First-principles data

formula	space group	case	theory	remark	result	observed
CuMgKS$_2$	No. 13	-	r2SCAN+D3(BJ)-ATM	-	calculated smallest direct gap 2.806 eV	-
cadmium selenate (CdSeO$_4$)	No. 31	on the lattice of MgSeO4	HSE06	-	calculated smallest direct gap 4.301 eV	-
Ga$_2$Al$_2$LuN$_5$	No. 160	-	DD-r2SCANH	-	calculated smallest direct gap 3.932 eV	-
Na2CuAg3Cl6	C2	-3.6% biaxial strain in the (100) plane	HSE06	-	calculated smallest direct gap 2.704 eV	-
RhAgS$_2$	No. 164	-	r2SCANh	-	calculated smallest direct gap 1.204 eV	-
ZnHgSe$_2$	No. 160	-	r²SCAN	-	calculated smallest direct gap 0.229 eV	-
Al$_2$Se$_5$	No. 87	+1% biaxial strain in the (001) plane	HISS	-	calculated smallest direct gap 2.820 eV	-
MgCa$_2$O$_3$	No. 164	-	QSGW	-	calculated smallest direct gap 7.795 eV	-
AlIn$_4$P$_2$As$_3$	No. 160	-	r²SCAN	-	calculated smallest direct gap 0.758 eV	-
Ga$_2$AgLiSe$_4$	No. 121	on the lattice of LiAgGa2S4	HSE06	-	calculated smallest direct gap 2.283 eV	unstrained Li0.5Ag0.5GaSe2 (alloy, I-42d): band gap 2.2 eV
calcium metaplumbate (CaPbO$_3$)	No. 12	-	r²SCAN	-	calculated smallest direct gap 1.571 eV	-
Sr$_2$Se$_3$	No. 109	at 3 GPa	PBEsol	doubtful: the gap is so narrow that the bands may be crossed or inverted	calculated smallest direct gap 0.100 eV	-
trigonal ScLaN₂	P3m1	-	r2SCAN+SOC	-	calculated smallest direct gap 0.458 eV	-
monocalcium gallate (CaGa$_2$O$_4$)	No. 227	-	HSE06	-	calculated smallest direct gap 4.588 eV	-
YNbO4	P2/c	-	DSH	-	calculated smallest direct gap 6.296 eV	YNbO4 (C2/c): optical gap 4.3 eV (luminescence excitation spectrum)
Mg$_3$CdS$_2$Te$_2$	No. 6	-0.75% biaxial strain in the (001) plane	HSE06	-	calculated smallest direct gap 1.839 eV	-
InB$_4$NP$_4$	No. 160	on the lattice of InB4NAs4	SG4	-	calculated smallest direct gap 0.459 eV	-
Ga2Te5	I4/m	-1.2% uniaxial strain along [001]	DD-r2SCANH+SOC	-	calculated smallest direct gap 1.652 eV	Ga2Te5 (I4/m): smallest direct gap 1.36 eV (film, optical absorption corrected for scattering)
hafnium dioxide (HfO$_2$)	No. 137	+4.5% uniaxial strain along [001]	rSCAN	-	calculated smallest direct gap 5.045 eV	unstrained HfO2 (phase not stated): smallest direct gap 5.9 eV
scandium orthotantalate (ScTaO$_4$)	No. 12	-	DD-RSH-CAM	-	calculated smallest direct gap 7.455 eV	-
alpha-germanium monotelluride	No. 160	+2% uniaxial strain along [11-20]	HSE06	-	calculated smallest direct gap 1.063 eV	-
wurtzite indium(III) arsenide	-	+2% uniaxial strain along [11-20]	r²SCAN	doubtful: the gap is so narrow that the bands may be crossed or inverted	calculated smallest direct gap 0.039 eV	InAs (wurtzite, P63mc): band gap 0.48 eV (nanostructure, 10 K, polarized photocurrent spectroscopy)
Al$_4$InP$_5$	No. 44	-	rev-vdW-DF2	-	calculated smallest direct gap 1.451 eV	-
InGa3AlN5	R3m	-	HISS	-	calculated smallest direct gap 2.859 eV	-
BiYO$_2$S	No. 156	on the lattice of LaBiO2S	LDA	-	calculated smallest direct gap 2.544 eV	-
Sr$_4$AsI$_5$	No. 12	-	HSE06	-	calculated smallest direct gap 2.723 eV	-
SnMgBr$_6$	No. 148	+3% biaxial strain in the (0001) plane	HSE06	-	calculated smallest direct gap 2.225 eV; energy relative to the unstrained cell 4.553 meV/atom; mean in-plane stress, positive in tension 0.795 GPa	-
Al$_2$BeSiAs$_4$	No. 121	-	mBJ	-	calculated smallest direct gap 1.869 eV	-
AlIn3P2AsSb	P1	-	LDA	-	calculated smallest direct gap 0.327 eV	-
KSbO2	C2/c	-	HSE06	-	calculated smallest direct gap 2.913 eV	-
sulphur (S)	No. 154	+3.6% shear strain between [1-100] and [11-20]	PBEsol0	-	calculated smallest direct gap 4.148 eV	-
CdBeO$_2$	No. 122	-1% uniaxial strain along [100]	SCAN+rVV10	-	calculated smallest direct gap 1.955 eV	-